{"compound": "InGaN2", "space_group": "P4/mmm", "method": "DFT-PBE", "G_VRH [GPa]": 103.3, "polycrystalline Young's modulus (Hill) [GPa]": 257.7, "c11 [GPa]": 329.7, "c12 [GPa]": 53.79, "c13 [GPa]": 123.2, "c33 [GPa]": 264.9}
{"compound": "rhombohedral Hg6SSe5", "space_group": "R3, no. 146", "method": "SevenNet-l3i5 (machine-learned potential)", "G_VRH [GPa]": 11.77, "polycrystalline Young's modulus (Hill) [GPa]": 32.35, "c11 [GPa]": 59.36, "c12 [GPa]": 38.00, "c13 [GPa]": 31.35, "c33 [GPa]": 66.70}
{"compound": "rhombohedral Au3Zn2", "space_group": "R-3m, no. 166", "method": "PET-MAD-S 1.6 (machine-learned potential)", "G_VRH [GPa]": 16.25, "polycrystalline Young's modulus (Hill) [GPa]": 46.34, "c11 [GPa]": 119.1, "c12 [GPa]": 99.39, "c13 [GPa]": 85.74, "c33 [GPa]": 166.7}
{"compound": "Lu2IrCoC2", "space_group": "Pmmm", "method": "MACE-MPA-0 (machine-learned potential)", "G_VRH [GPa]": 73.93, "polycrystalline Young's modulus (Hill) [GPa]": 191.9}
{"compound": "In3GaNAs3", "space_group": "Pmm2", "method": "DFT-PBEsol", "G_VRH [GPa]": 30.57, "polycrystalline Young's modulus (Hill) [GPa]": 80.24, "Poisson's ratio (Voigt–Reuss–Hill average)": 0.312, "empirically estimated Vickers hardness [GPa]": 4.616, "longitudinal sound speed in the polycrystalline material [km s⁻¹]": 4.374, "polycrystalline shear wave velocity [km s⁻¹]": 2.285}
{"compound": "rhombohedral In3ScO6", "space_group": "R3, no. 146", "method": "DFT-PBE", "G_VRH [GPa]": 63.35, "polycrystalline Young's modulus (Hill) [GPa]": 167.5, "c11 [GPa]": 265.4, "c12 [GPa]": 135.8, "c13 [GPa]": 103.5}
{"compound": "wurtzite AlP", "space_group": "P63mc", "method": "GFN1-xTB (tight binding)", "G_VRH [GPa]": 36.86, "polycrystalline Young's modulus (Hill) [GPa]": 93.80, "c11 [GPa]": 122.9, "c12 [GPa]": 48.36, "c13 [GPa]": 33.71, "c33 [GPa]": 140.2}
{"compound": "AlB2-type holmium diboride", "method": "MACE-MPA-0 (machine-learned potential)", "G_VRH [GPa]": 150.9, "polycrystalline Young's modulus (Hill) [GPa]": 351.1, "c11 [GPa]": 396.5, "c12 [GPa]": 44.39, "c13 [GPa]": 78.91, "c33 [GPa]": 368.0}
{"compound": "rhombohedral ordered MgSn0.5Ge0.5O3", "space_group": "R3, no. 146", "method": "rigid-ion Morse (force field)", "G_VRH [GPa]": 78.91, "polycrystalline Young's modulus (Hill) [GPa]": 204.2, "c11 [GPa]": 328.6, "c12 [GPa]": 130.3, "c13 [GPa]": 85.09, "c33 [GPa]": 251.2}
{"compound": "rhombohedral tungsten diselenide", "space_group": "R3m, no. 160", "system": "keeping the WS2 lattice", "method": "rVV10", "G_VRH [GPa]": 65.42, "polycrystalline Young's modulus (Hill) [GPa]": 165.2, "c11 [GPa]": 267.6, "c12 [GPa]": 67.51, "c13 [GPa]": 61.52, "measured": "WSe2 (P63/mmc): Young's modulus 258.6 GPa (monolayer)"}
{"compound": "trigonal Mg3SSe2", "space_group": "P3m1, no. 156", "method": "PET-MAD-S 1.6+D3(BJ) (machine-learned potential)", "G_VRH [GPa]": 18.13, "polycrystalline Young's modulus (Hill) [GPa]": 48.67, "c11 [GPa]": 82.21, "c12 [GPa]": 38.79, "c13 [GPa]": 33.38, "c33 [GPa]": 88.20}
{"compound": "monoclinic CoNi3Ge2Si2", "space_group": "Pm, no. 6", "method": "SevenNet-l3i5 (machine-learned potential)", "G_VRH [GPa]": 45.40, "polycrystalline Young's modulus (Hill) [GPa]": 124.5}
{"compound": "monoclinic NbW4", "space_group": "C2/m, no. 12", "method": "PET-OMat-S (machine-learned potential)", "G_VRH [GPa]": 112.4, "polycrystalline Young's modulus (Hill) [GPa]": 296.0, "Poisson's ratio (Voigt–Reuss–Hill average)": 0.317, "longitudinal sound speed in the polycrystalline material [km s⁻¹]": 5.016, "polycrystalline shear wave velocity [km s⁻¹]": 2.598, "θD from the mean sound velocity [K]": 340.0}
{"compound": "rhombohedral Li8GeO6", "space_group": "R-3, no. 148", "method": "SevenNet-0+D3(BJ) (machine-learned potential)", "G_VRH [GPa]": 62.57, "polycrystalline Young's modulus (Hill) [GPa]": 158.1, "c11 [GPa]": 195.9, "c12 [GPa]": 83.14, "c13 [GPa]": 63.21, "c33 [GPa]": 193.2}
{"compound": "InAl2P3", "space_group": "Imm2", "method": "DFT-PBE", "G_VRH [GPa]": 41.18, "polycrystalline Young's modulus (Hill) [GPa]": 104.4}
{"compound": "tetragonal ordered InP0.5As0.5", "space_group": "P-4m2, no. 115", "method": "PET-OMAD-S (machine-learned potential)", "G_VRH [GPa]": 27.96, "polycrystalline Young's modulus (Hill) [GPa]": 72.44, "c11 [GPa]": 103.5, "c12 [GPa]": 26.60, "c13 [GPa]": 47.06, "c33 [GPa]": 83.21}
{"compound": "trigonal VSiC2", "space_group": "P3m1, no. 156", "method": "PET-OMat-S (machine-learned potential)", "G_VRH [GPa]": 74.42, "polycrystalline Young's modulus (Hill) [GPa]": 198.2, "c11 [GPa]": 344.4, "c12 [GPa]": 115.9, "c13 [GPa]": 120.1, "c33 [GPa]": 361.1}
{"compound": "BaSrHf2O6", "space_group": "Fm-3m", "method": "MACE-MPA-0 (machine-learned potential)", "G_VRH [GPa]": 98.65, "polycrystalline Young's modulus (Hill) [GPa]": 246.1, "Poisson's ratio (Voigt–Reuss–Hill average)": 0.247, "longitudinal sound speed in the polycrystalline material [km s⁻¹]": 6.158, "polycrystalline shear wave velocity [km s⁻¹]": 3.569, "θD from the mean sound velocity [K]": 483.2}
{"compound": "Li2Ca4HgCd", "space_group": "R-3m", "method": "PET-MAD-S 1.6 (machine-learned potential)", "G_VRH [GPa]": 16.99, "polycrystalline Young's modulus (Hill) [GPa]": 41.95, "c11 [GPa]": 51.90, "c12 [GPa]": 15.27, "c13 [GPa]": 11.67, "c33 [GPa]": 56.01}
{"compound": "rhombohedral Li4AgCl5", "space_group": "R-3m, no. 166", "method": "PET-OMAD-S (machine-learned potential)", "G_VRH [GPa]": 17.56, "polycrystalline Young's modulus (Hill) [GPa]": 45.32, "c11 [GPa]": 58.38, "c12 [GPa]": 21.51, "c13 [GPa]": 24.26, "c33 [GPa]": 68.78}
{"compound": "silicon", "method": "r²SCAN+rVV10", "G_VRH [GPa]": 68.97, "polycrystalline Young's modulus (Hill) [GPa]": 167.8, "c11 [GPa]": 169.2, "c12 [GPa]": 63.33, "c44 [GPa]": 82.36, "measured": "shear modulus 68.1 GPa (Voigt average of single-crystal constants), Young's modulus 162 GPa, C11 166 GPa (diamond, ultrasonic wave propagation), C12 63.9 GPa (cubic, single crystal, 298 K), C44 79.62 GPa (single crystal, 300 K)"}
{"compound": "rhombohedral CaZnO2", "space_group": "R3m, no. 160", "system": "ordering with R3m symmetry, 38% of pairs unlike", "method": "rigid-ion Morse (force field)", "G_VRH [GPa]": 64.22, "polycrystalline Young's modulus (Hill) [GPa]": 167.3, "maximum zone-centre vibrational frequency of the computational cell [cm⁻¹]": 682.7, "energy per atom referenced to the R-3m-ordered phase with 25% unlike pairs [meV atom⁻¹]": 1.771, "Poisson's ratio (Voigt–Reuss–Hill average)": 0.303, "longitudinal sound speed in the polycrystalline material [km s⁻¹]": 6.693}
{"compound": "hexagonal ordered InGa0.5Al0.5S3", "space_group": "P-6m2, no. 187", "method": "MACE-MPA-0 (machine-learned potential)", "G_VRH [GPa]": 30.59, "polycrystalline Young's modulus (Hill) [GPa]": 81.63, "c11 [GPa]": 119.6, "c12 [GPa]": 80.50, "c13 [GPa]": 47.06, "c33 [GPa]": 149.8}
{"compound": "rhombohedral Cs2FCl", "space_group": "R-3m, no. 166", "method": "PET-MAD-S 1.6 (machine-learned potential)", "G_VRH [GPa]": 8.85, "polycrystalline Young's modulus (Hill) [GPa]": 22.90, "c11 [GPa]": 27.76, "c12 [GPa]": 11.72, "c13 [GPa]": 14.87, "c33 [GPa]": 28.60}